First-principles data

Formula  Space group  Case  Theory  Remark  Volume [Å³/atom]  experiment
ZnSe  R3m  -  DFT-LDA  -  22  ZnSe (F-43m): volume = 22.76 Å³/atom (diffraction)
CoNiAl2  P4/mmm  -  HSE  -  11  -
C16H11IO  P1  at 2 GPa  PET-OMAD-S+D3(BJ) (machine-learned potential)  -  9  -
rock-salt GeS  -  -  r²SCAN  -  20  GeS (Pnma): volume = 20.48 Å³/atom (diffraction)
Ti3C2Si MAX phase  -  +1% biaxial strain in the (10-10) plane  PET-MAD-S 1.6 (machine-learned potential)  -  12  unstrained Ti3C2Si (P63/mmc): volume = 11.96 Å³/atom (diffraction)
LaFCl2  No. 160  -  r2SCAN+D3(BJ)  -  24  -
SrAg2Si2  I4/mmm  -  optB88-vdW  -  21  volume = 20.11 Å³/atom (diffraction)
SnGe12Si  No. 160  at 8 GPa  r²SCAN  -  21  -
RbPrS2  No. 166  +1.5% biaxial strain in the (0001) plane  PET-OMat-S (machine-learned potential)  -  31  unstrained RbPrS2 (R-3m): volume = 29.44 Å³/atom (293 K, diffraction)
Ba2HfZrSb4  P2/m  -  PET-MAD-S 1.6 (machine-learned potential)  -  32  -
Ni5Ir  P4/mmm  -  GGA-PBEsol  -  11  -
WAlGe  No. 107  -  HSE  -  15  -
Sb10Te3  No. 166  -  r2SCAN+D3(BJ)  -  31  volume = 30.84 Å³/atom (293 K, diffraction)
Ti3GaN2  No. 194  at 7.5 GPa  r²SCAN  -  11  -
V3Pd2Pt  No. 123  +2.4% uniaxial strain along [110]  r²SCAN  -  14  -
Ca2Ir4InGe3  No. 115  -  HISS  -  18  -
Al4C2SSe  No. 82  -  GGA-PBEsol  -  16  -
Pt8Zr  No. 139  -  SG4  -  15  -
TaWCoAl6  No. 3  -  r²SCAN  -  15  -
CuTlS2  No. 115  -  rSCAN  -  22  CuTlS2 (I-42d): volume = 21.87 Å³/atom (diffraction)
MnPtPdNi5  No. 123  -  DFT-LDA  -  11  -
Sc4SnGeSe2  No. 10  -  r²SCAN  -  22  -
NbCoSi  No. 189  -  SevenNet-0 (machine-learned potential)  doubtful: it relaxed to a cell whose proportions differ from the given one's by over 8%  14  -
Cr3Ru5B2  No. 127  -  GGA-PBE  -  12  -
Zn5Al2  I4/mmm  at 2.5 GPa  DFT-LDA  -  14  -
ordered Cs0.5Rb0.5O  No. 20  C2 order with 75% unlike pairs  DFT-LDA  -  22  -
SnGe11  No. 21  -1% biaxial strain in the (010) plane  r²SCAN  -  23  -
Zr2Ti2CrN5  Cm  spins up-up-down  r²SCAN  -  10  -
VSnS3Se  Ima2  -  GGA-PBEsol  -  22  -
Be2Zn2STe3  Pmm2  at 2 GPa  GGA-PBEsol  -  22  -
CuTa2O6  P42/mnm  -4.5% uniaxial strain along [110]  PET-OMat-S (machine-learned potential)  -  12  -
ordered Al0.5In0.5S  No. 166  -  PET-MAD-S 1.6 (machine-learned potential)  -  20  -